Calculated properties

Co2GaF7 (C2/c) by r2SCAN+U → enthalpy of formation -2.56 eV/atom
CeTiO4 (C2/c) by DFT-r2SCAN → enthalpy of formation -3.49 eV/atom
SrMnO2(SO4) (P-1) by r2SCAN+U → enthalpy of formation -2.21 eV/atom
Cs2Na2Tc2O3(PO4)2 (P63/m) by DFT-HSE06 → enthalpy of formation -2.01 eV/atom
manganese orthotellurate (R3) by r2SCAN+U → enthalpy of formation -1.77 eV/atom
Cu3FeGa2Rh2O9 (P-6m2) by r2SCAN+U+rVV10 → enthalpy of formation -1.30 eV/atom
Zr2MoO7 (P21/c) by r2SCAN+rVV10 → enthalpy of formation -3.07 eV/atom
Fe2MoO6 (C2) by r2SCAN+U → enthalpy of formation -1.64 eV/atom
YbSiBr6 (P1) by r2SCAN+rVV10 → enthalpy of formation -1.39 eV/atom
CuMgCrTe3 (P63mc) by r2SCAN+rVV10 → enthalpy of formation -0.48 eV/atom
WMo2O7 (P21) by r2SCAN+rVV10 → enthalpy of formation -2.22 eV/atom
Ti2VGa (Fm-3m) by DFT-r2SCAN → enthalpy of formation -0.29 eV/atom
indium bismuthide (Pnnm) by r2SCAN+rVV10 → enthalpy of formation 0.00 eV/atom
Hf6V2Ge (I4/mcm) by DFT-r2SCAN → enthalpy of formation -0.09 eV/atom
majindeite (Mg2Mo3O8) by r2SCAN+U → enthalpy of formation -2.29 eV/atom
Co3SnSi (P4/nmm) by DFT-r2SCAN → enthalpy of formation -0.14 eV/atom
Pb3CdZn2O6(OH)6 (Pnc2) by r2SCAN+rVV10 → enthalpy of formation -1.20 eV/atom
ZrTaN3 (R-3) by DFT-r2SCAN → enthalpy of formation -1.47 eV/atom
Sr3Ta3Ni4 (Cmcm) by DFT-r2SCAN → enthalpy of formation -0.17 eV/atom
Sc4CoPd3Sb4 (P-43m) by DFT-r2SCAN → enthalpy of formation -1.02 eV/atom
SnIr2O6 (P-31m) by r2SCAN+rVV10 → enthalpy of formation -1.12 eV/atom
Cu12VAs3S16 (R3c) by DFT-r2SCAN → enthalpy of formation -0.39 eV/atom
Zn3Ge3N4 (P21) by DFT-r2SCAN → enthalpy of formation -0.18 eV/atom
Ti4Mo (I4/m) by DFT-r2SCAN → enthalpy of formation -0.03 eV/atom
ScSbF6 (Pc) by r2SCAN+rVV10 → enthalpy of formation -3.32 eV/atom
Fe11Co2Rh3 (Pm-3m) by DFT-r2SCAN → enthalpy of formation -0.16 eV/atom
Ti2Fe3Sb (P-3m1) by DFT-r2SCAN → enthalpy of formation -0.17 eV/atom
Y2IrSe5 (Cm), nonmagnetic calculation by r2SCAN+rVV10 → enthalpy of formation -1.35 eV/atom
Sc2SiSe5 (Fddd) by r2SCAN+rVV10 → enthalpy of formation -1.40 eV/atom
copper aluminate (C2/m) by r2SCAN+U+rVV10 → enthalpy of formation -2.56 eV/atom [measured: CuAl2O4 (Fd-3m): formation enthalpy = -1824 kJ/mol (powder, DSC of the reaction with CO)]
alpha-Y2TiO5 by r2SCAN+rVV10 → enthalpy of formation -3.77 eV/atom
W5AuBi (P3m1) by DFT-r2SCAN → enthalpy of formation 0.06 eV/atom